At the DFT (r2SCAN) level, lead scandium tantalate (P4/mmm) shows a volume of 13.5 Å³ per atom.

According to MACE-MPA-0 (machine-learned potential), ZnCdSn2O6 (R3) (10 GPa) has a volume of 11.9 Å³ per atom.

According to DFT (LDA), YNi4B (P6/mmm) has a volume of 11.6 Å³ per atom.

At the DFT (PBEsol) level, rock-salt lead telluride (Fm-3m) (1.5 GPa) shows a volume of 32.4 Å³ per atom. Experiment gives PbTe (Fm-3m) at ambient pressure a volume of 33.36 Å³/atom (120 K, diffraction).

According to MACE-MPA-0 (machine-learned potential), Ta3IrSi4 (Pm) (remark: doubtful: it relaxed to a cell whose proportions differ from the given one's by over 8%) has a volume of 15.1 Å³ per atom.

According to PET-OMat-S (machine-learned potential), HfCrSb2 (P-3m1) (+1% biaxial strain parallel to (0001)) has a volume of 23.0 Å³ per atom.

According to SevenNet-l3i5 (machine-learned potential), β-NaS (P63/mmc) has a volume of 22.7 Å³ per atom. In the lab, NaS (R-3m) shows a volume of 26.23 Å³/atom (diffraction).

At the DFT (PBE) level, L12 LuGa3 ([111] axis strained uniaxially by +4.5%) shows a volume of 19.2 Å³ per atom. Experiment gives unstrained LuGa3 (Pm-3m) a volume of 18.11 Å³/atom (diffraction).